We ran HSE06@PBE on NaCl-type rubidium hydride (110) (slab thickness = 16.8 Å) and found that its theoretical energy band gap is 3.12 eV. As measured, bulk RbH (Fm-3m) has a band gap of 4.91 eV (powder, optical transmission).

We ran PET-OMat-S+D3(BJ) (machine-learned potential) on a sheet of Cl6 Mg2 Zn1 (space group C2/m) (layer count 2) and found that its cleaving energy is 0.22 J/m².

When an As_Si center (next to 1 Mo, 5 Pt and 2 Si) in Mo1 Pt2 Si3 (space group Pmc2_1) (1/12 substitution) is calculated with PBEsol, the energy of substitution is 1.15 eV.

When Cd2 Hg1 Mg1 Se4 (space group Cm) is calculated with HSE06@PBE, the theoretical direct gap Eg,dir is 1.443 eV.